Calculations on WMn (Pm-3m) with MACE-MPA-0 (machine-learned potential) (remark: without LO-TO splitting) yield a highest Γ-point phonon frequency of 134 1/cm.
With PET-MAD-S 1.6 (machine-learned potential), we obtain for SbBPAs (R3m) (remark: without LO-TO splitting) a highest Γ-point phonon frequency of 798 1/cm.
Calculations on gamma-MoC (P-6m2) with DFT (LDA) (remark: without LO-TO splitting) yield a highest Γ-point phonon frequency of 625 1/cm.
Calculations on GaInY2O6 (R3) with MACE-MPA-0+D3(BJ) (machine-learned potential) (remark: without LO-TO splitting) yield a highest Γ-point phonon frequency of 598 1/cm.
With SevenNet-l3i5 (machine-learned potential), we obtain for Ni3Pd3FeMn (P-4m2) (remark: without LO-TO splitting) a highest Γ-point phonon frequency of 277 1/cm.
Calculations on Cu3AuOS (R3m) with DFT-PBE (remark: without LO-TO splitting) yield a highest Γ-point phonon frequency of 572 1/cm.
With DFT-PBE, we obtain for PbSnO3 (Pm-3m) (at 20 GPa) (remark: without LO-TO splitting) a highest Γ-point phonon frequency of 791 1/cm.
With rigid-ion Morse (force field), we obtain for BaSrO2 (R-3m) (+2.25% shear strain between [0001] and [11-20]) (remark: without LO-TO splitting) a highest Γ-point phonon frequency of 438 1/cm.
Calculations on WC-type molybdenum mononitride (ε_biax = -1% in the (10-10) plane) with SevenNet-0 (machine-learned potential) (remark: without LO-TO splitting) yield a highest Γ-point phonon frequency of 395 1/cm.
With MACE-MPA-0 (machine-learned potential), we obtain for Nb2Ta3Hf2C7 (I4mm) (remark: without LO-TO splitting) a highest Γ-point phonon frequency of 633 1/cm.
With PET-MAD-S 1.6 (machine-learned potential), we obtain for Hg2AsI (R3m) (remark: without LO-TO splitting) a highest Γ-point phonon frequency of 198 1/cm.
With PET-OMat-S (machine-learned potential), we obtain for MnFeCoNi (P4mm) (remark: without LO-TO splitting) a highest Γ-point phonon frequency of 276 1/cm.
Calculations on Co6ZrGe3Si3 (P-6m2) with MACE-MPA-0 (machine-learned potential) (remark: without LO-TO splitting) yield a highest Γ-point phonon frequency of 419 1/cm.
Calculations on AgBa2Sb (Fm-3m) ((001) biaxial strain, ε∥ = +3%, ε⊥ = 0) with optB88-vdW (remark: without LO-TO splitting) yield a highest Γ-point phonon frequency of 83 1/cm.
With MACE-MPA-0 (machine-learned potential), we obtain for Te3MoO12 (P4/m) (remark: without LO-TO splitting) a highest Γ-point phonon frequency of 872 1/cm.
With DFT-PBE, we obtain for tetragonal lead(II) titanate (P4mm) (ε_biax = -1.2% in the (100) plane) (remark: without LO-TO splitting) a highest Γ-point phonon frequency of 743 1/cm. Measurements on unstrained PbTiO3 (tetragonal perovskite, P4mm) find a highest zone-centre phonon of 626.8 cm⁻¹ (ceramic, 300 K, unpolarised Raman).
Calculations on geikielite (magnesium titanium trioxide) with DFT-PBE (remark: without LO-TO splitting) yield a highest Γ-point phonon frequency of 690 1/cm. When it is measured, the highest zone-centre phonon is 714 cm⁻¹ (powder, 293 K, Raman spectroscopy).
Calculations on PbPd5Si (R3m) with SevenNet-l3i5 (machine-learned potential) (remark: without LO-TO splitting) yield a highest Γ-point phonon frequency of 317 1/cm.
Calculations on MgZn4Se3Te2 (R3m) with SevenNet-l3i5 (machine-learned potential) (remark: without LO-TO splitting) yield a highest Γ-point phonon frequency of 269 1/cm.
With DFT (LDA), we obtain for t-hafnium(IV) oxide (at 3 gigapascals) (remark: without LO-TO splitting) a highest Γ-point phonon frequency of 696 1/cm. Experimentally, HfO2 (monoclinic, P21/c) at ambient pressure has a highest zone-centre phonon of 774 cm⁻¹ (highest Raman-active mode, Raman spectroscopy).
With DFT-r2SCAN, we obtain for AlSb (F-43m) (remark: without LO-TO splitting) a highest Γ-point phonon frequency of 314 1/cm. In the lab, it shows a highest zone-centre phonon of 319 cm⁻¹ (infrared reststrahlen reflectivity).
Calculations on CuTaO3 (Cmcm) with MACE-MPA-0 (machine-learned potential) (remark: without LO-TO splitting) yield a highest Γ-point phonon frequency of 781 1/cm.
With DFT-PBE, we obtain for Ni3Ag (Cmmm) (remark: without LO-TO splitting) a highest Γ-point phonon frequency of 301 1/cm.
With DFT-PBEsol, we obtain for tetragonal strontium acetylide (remark: without LO-TO splitting) a highest Γ-point phonon frequency of 1875 1/cm. Experiment gives SrC2 (I4/mmm) a highest zone-centre phonon of 1847 cm⁻¹ (powder, Raman).
Calculations on Sn2Si5Ge7 (Imm2) (Imm2 order with 29% unlike pairs) with GFN1-xTB (tight binding) (remark: without LO-TO splitting) yield a highest Γ-point phonon frequency of 349 1/cm.
Calculations on CdHgSTe (P3m1) with DFT (LDA) (remark: without LO-TO splitting) yield a highest Γ-point phonon frequency of 274 1/cm.
Calculations on Si3Sn (P-4m2) (-1.6% biaxial strain in the (001) plane) with MACE-MPA-0 (machine-learned potential) (remark: without LO-TO splitting) yield a highest Γ-point phonon frequency of 407 1/cm.
With DFT (LDA), we obtain for TlGaPAs (Pmm2) (+2% uniaxial strain along [001]) (remark: without LO-TO splitting) a highest Γ-point phonon frequency of 328 1/cm.
With DFT-PBEsol, we obtain for vacancy-ordered double perovskite cesium hexachlorotellurate(IV) (Fm-3m) (at 2 gigapascals) (remark: without LO-TO splitting) a highest Γ-point phonon frequency of 292 1/cm. Measurements on Cs2TeCl6 (Fm-3m) at ambient pressure find a highest zone-centre phonon of 289 cm⁻¹ (single crystal, Raman).
With DFT-PBEsol, we obtain for CdZnS2 (P3m1) (remark: without LO-TO splitting) a highest Γ-point phonon frequency of 326 1/cm.
With PET-OMat-S (machine-learned potential), we obtain for indium monoantimonide-I (ε_biax = +1% in the (001) plane) (remark: without LO-TO splitting) a highest Γ-point phonon frequency of 158 1/cm. When unstrained InSb (zinc blende, F-43m) is measured, the highest zone-centre phonon is 180 cm⁻¹ (Raman spectroscopy).
Calculations on RuSi2 (Fm-3m) (lattice fixed to that of CoSi2) with DFT (LDA) (remark: without LO-TO splitting) yield a highest Γ-point phonon frequency of 409 1/cm.